According to rev-vdW-DF2, AlGeSb (space group P-3m1) (remark: doubtful: it includes the strain energy of another functional's geometry) has a formation energy of 0.01 eV per atom.
In the lab, unstrained As2S3 (P-1) shows a volume of 24.42 Å³/atom (diffraction). According to rev-vdW-DF2, As2S3 (space group P-1) (under uniaxial strain of +1.5% in the [010] direction) has a volume of 24.3 Å³ per atom.
At the PBEsol+DMFT level, MnFeGe2 (space group P4/mmm) (ordered P4/mmm structure with 67% unlike-atom pairs) shows a theoretical band gap of 0.00 eV.
According to SCAN+rVV10, M'-GdTaO4 has a largest spin moment on one atom of 6.830 μB.